At the DFT-PBEsol level, neutral Xe_i in LaHS2 (#11) (32-atom supercell) shows a calculated largest spacing between adjacent energy levels near the Fermi level of 2.434 eV and a calculated gap between the highest occupied and lowest unoccupied levels of 2.434 eV.

At the AM05 level, Ga_Ge in Ni5GeSi (#123) (substituted fraction x = 1/4) shows an average DOS within approximately ±0.4 eV of the Fermi level of 0.621 states/eV per atom.

According to SCAN+rVV10, Y_Sr in strontium hafnate (#62) (substituted fraction x = 1/8) (remark: doubtful: it includes the strain energy of another functional's geometry) has a substitutional energy of 1.5 eV.

According to HSE12, Zr2FePtSb2 (#122) has a calculated largest spacing between adjacent energy levels near the Fermi level of 1.722 eV and a calculated gap between the highest occupied and lowest unoccupied levels of 1.722 eV.

According to DFT-HSE06, the (11-20) surface of CdHg2ZnS4 (P3m1) (10.1 Å film) has a surface energy per unit area of 0.2 J/m^2.

At the DFT-r2SCAN level, neutral Se_Sb (site 3 of 4) in a sheet of Bi2Sb4SeTe8 (30-atom supercell) shows a thickness d from the bottommost to the topmost atom of 7.731 Å, an average outward displacement of the defect's nearest neighbors of 0.119 Å and a greatest distance moved by any host atom of 0.775 Å.

At the r2SCAN+D3(BJ) level, a nanosheet of ordered HfSSe0.5Te0.5 (#6) (1 monolayer) shows a CBM depth below vacuum of 5.0 eV.

At the DFT-r2SCAN level, the (010) surface of BeGeN2 (#33) (film 11.8 angstroms in thickness) shows a calculated electronic band gap of 3.0 eV. When bulk BeGeN2 (Pmc21) is measured, the band gap is 4.9 eV (powder, diffuse reflectance).

According to DFT-PBEsol, Te_Mg in lithium niobate-type magnesium titanate (substituted fraction x = 1/8) has a substitutional energy of 7.6 eV.

According to PET-OMat-S (machine-learned potential), the (100) surface of Ta5Ga3 (#140) (film 10.2 angstroms in thickness) has a surface energy per unit area of 2.6 J/m^2.

According to DFT (LDA), Cu_Ga in ordered LaIn0.5Ga0.5 (#123) (substituted fraction x = 1/8) has an average DOS within approximately ±0.4 eV of the Fermi level of 0.751 states/eV per atom.

According to r2SCAN+rVV10, Pd_Au (site 2 of 4) in Au9AgIn2 (#123) (substituted fraction x = 1/18) has an average DOS within approximately ±0.4 eV of the Fermi level of 0.297 states/eV per atom.

According to DFT-r2SCAN, a neutral Al-on-Ga antisite (site 1 of 2) in InGa3Al2P6 (C222) (24-atom cell) has an average outward displacement of the defect's nearest neighbors of 0.001 Å and a greatest distance moved by any host atom of 0.004 Å.

According to HISS, the (110) surface of MgScZnIn (#216) (film 21.6 angstroms in thickness) has an E_vac − EF of 4.2 eV.

At the DFT-r2SCAN level, neutral V_Bi (5-fold site) in a sheet of bismuth telluride (supercell size: 30 atoms, chemical potential limit: Bi-rich) shows a formation energy E_f of 1.9 eV.

According to DFT-PBEsol, Ta4Ru (#87) has a calculated electronic band gap of 0.0 eV.

At the MACE-MPA-0 (machine-learned potential) level, TiAl4 (#87) shows an enthalpy of formation of -0.3 eV per atom.

According to BEEF-vdW, a (100) slab of BaInP (~8 Å thick, indexed on the ordered crystal's axes, outermost Ba replaced by Sr) (remark: doubtful) has an average DOS within approximately ±0.2 eV of the Fermi level of 0.307 states/eV per atom.

According to DFT-r2SCAN, Ge substituting for Ga in MgGaAlO4 (C2/m) (1 in 6) has an a-axis lattice constant of 9.366 Å, a b-axis length of 2.835 Å, a lattice constant c of 9.576 Å, a mean dopant-site bond length (CN = 6) of 2.069 Å and an atomic volume change ΔΩ/Ω0 of 1.493 %.

At the DFT-PBEsol level, the (11-20) surface of ordered CdS0.4Se0.6 (#160) (film 6.3 angstroms in thickness) shows a surface energy per unit area of 0.4 J/m^2.

According to r2SCAN+D3(BJ)-ATM, Ta substituting for Hf in Mg2Hf2Pt3 (R-3m) (1 in 8) has a substitutional energy of 1.6 eV.

According to PBEsol+U, vanadium(III) oxyfluoride (#92) has a maximum local spin moment of 1.944 Bohr magnetons.

At the DFT-r2SCAN level, Mn substituting for Ge in Ni2Ge (P63/mmc) (16.7% Mn) shows an average DOS within approximately ±0.4 eV of the Fermi level of 0.550 states/eV per atom, a spin polarization around the Fermi energy of -6.05 %, a total magnetization of the cell of 5.434 Bohr magnetons and a maximum local spin moment of 3.826 Bohr magnetons.

At the HISS level, the (001) surface of PaCl4 (I41/amd) (7.5 Å film) shows a maximum local spin moment of 0.914 Bohr magnetons.